First-principles data

HfZrCu<sub>2</sub>Sn<sub>4</sub> (space group P4mm), Y-for-Zr substitution, sublattice concentration 1/4
functional: DFT (r2SCAN)
lattice parameter a: 4.190 Å
unit-cell parameter c: 9.191 Å
⟨d<sub>NN</sub>⟩ (dopant site, 12-fold coordination): 3.150 Å
relative change in volume per atom: 1.391 %

T′-lanthanum copper oxide, K-for-La substitution, sublattice concentration 1/10
functional: hybrid DFT (HSE06)
electronic DOS in a window of about ±0.4 eV centered on the Fermi energy: 0.440 states/eV per atom

Ga2Al2NP3 (space group P3m1), (11-20) surface, 5.5 Å film
functional: DFT (r2SCAN)
calculated E<sub>g</sub>^dir: 1.581 eV

AgInSbS<sub>4</sub> (space group Imma), Br-for-S substitution (next to 1 Ag, 1 In and 2 Sb), sublattice concentration 1/16
functional: PET-OMAD-S (machine-learned potential)
substitution energy E<sub>sub</sub>: -0.63 eV

La<sub>2</sub>AuCu<sub>4</sub>Si<sub>3</sub> (space group C222), In-for-Si substitution (4-fold site), sublattice concentration 1/9
functional: hybrid DFT (HSE06)
remark: doubtful: it includes the strain energy of another functional's geometry
substitution energy E<sub>sub</sub>: -0.05 eV

Pd<sub>5</sub>Au<sub>2</sub>Zn<sub>2</sub> (0 1 0) surface (space group C2/m), 4.0 Å thin film
functional: SG4
electronic DOS in a window of about ±0.2 eV centered on the Fermi energy: 0.588 states/eV per atom

WRu<sub>3</sub>Si<sub>2</sub> (space group P4/mmm), neutral interstitial N, supercell size: 24 atoms
functional: DFT (r2SCAN)
remark: doubtful
electronic DOS in a window of about ±0.4 eV centered on the Fermi energy: 0.366 states/eV per atom

SnTaNbO6 (space group Cm), (010) surface, 5.8 Å film
functional: DFT-LDA
remark: doubtful: it includes the strain energy of another functional's geometry
E<sub>surf</sub>: 0.81 J/m²

LaPdAuGe<sub>2</sub>, slab model of the (100) surface, thickness ≈ 9 Å, indices referred to the ordered cell, Cu substituted for the outermost Au
functional: DFT (PBEsol)
electronic DOS in a window of about ±0.2 eV centered on the Fermi energy: 0.683 states/eV per atom

CsScMnBr<sub>6</sub> (space group P312)
functional: DFT-LDA
largest on-site spin moment: 4.770 Bohr magnetons

Hf2Zr2SnSe10 (space group P-3m1)
functional: HSE06+D3(BJ)
calculated width of the largest electronic gap close to E<sub>F</sub>: 1.046 eV
calculated E<sub>gap</sub> (HOMO-LUMO): 1.046 eV

SrRhAs (space group P63/mmc), (11-20) surface, 6.2 Å film
functional: r2SCAN+SOC
remark: doubtful: it includes the strain energy of another functional's geometry
E<sub>surf</sub>: 1.03 J/m²

α-thorium(IV) chloride (1 1 0) surface, 9.1 Å thin film
functional: hybrid DFT (HSE06)
CBM depth below vacuum: 3.61 eV

Rb<sub>2</sub>NaYCl<sub>6</sub> (space group Fm-3m)
functional: DFT (r2SCAN)
shear modulus (VRH average): 12.41 GPa
isotropic Young's modulus in the Voigt–Reuss–Hill (VRH) scheme: 31.49 GPa
c<sub>11</sub>: 48.92 GPa
c<sub>12</sub>: 9.61 GPa
c<sub>44</sub>: 9.04 GPa
polycrystalline Poisson's ratio ν (Hill average): 0.269

Bi<sub>2</sub>S<sub>3</sub>O<sub>12</sub> (space group C2/c), Sb-for-Bi substitution, sublattice concentration 1/4
functional: mBEEF
calculated width of the largest electronic gap close to E<sub>F</sub>: 4.674 eV
calculated E<sub>gap</sub> (HOMO-LUMO): 4.674 eV

Pd<sub>3</sub>PtNi<sub>4</sub>Sn<sub>8</sub> (space group I4mm)
functional: DFT (r2SCAN)
mass per unit volume: 9.789 g/cm³
mean nearest-neighbor separation: 2.641 Å
lattice parameter a: 7.322 Å
unit-cell parameter c: 10.75 Å
average distance between Pd and its 10 nearest neighbours: 2.890 Å
average distance between Pt and its 10 nearest neighbours: 2.895 Å

magnesium sulphate (space group I-4)
functional: DFT (r2SCAN)
mean atomic volume: 17.0 A^3/atom
lab value: MgSO4 (Pnma): volume 11.35 Å³/atom (diffraction)

Mg2GeSiO6 (space group P21/c)
functional: hybrid DFT (HSE06)
mean atomic volume: 8.6 A^3/atom

CdCl2-type cobalt dichloride, isolated sheet, 2-layer
functional: rev-vdW-DF2
cleavage energy: 0.24 J/m²

HgZn5Se3Te3 (space group P3m1), P substituting for Se (site 2 of 3), 1 in 12
functional: SOGGA
substitution energy E<sub>sub</sub>: 1.65 eV

LiBaBi (1 0 0) surface (space group P4/nmm), 10.0 Å thin film
functional: WC
CBM depth below vacuum: 1.96 eV

Ta4SnC2P (space group P-6m2), (11-20) surface, 6.5 Å film
functional: DFT (r2SCAN)
E<sub>vac</sub> − E<sub>F</sub>: 4.25 eV

ZrTaSi (space group P4/nmm)
functional: DFT (r2SCAN)
lattice parameter a: 3.827 Å
unit-cell parameter c: 7.435 Å
mass per unit volume: 9.156 g/cm³
mean nearest-neighbor separation: 2.744 Å
shortest interatomic distance d<sub>min</sub>: 2.706 Å

TiNi<sub>3</sub>Zn<sub>2</sub> (1 1 0) surface (space group P4/mmm), 7.7 Å thin film
functional: DFT (r2SCAN)
E<sub>vac</sub> − E<sub>F</sub>: 4.36 eV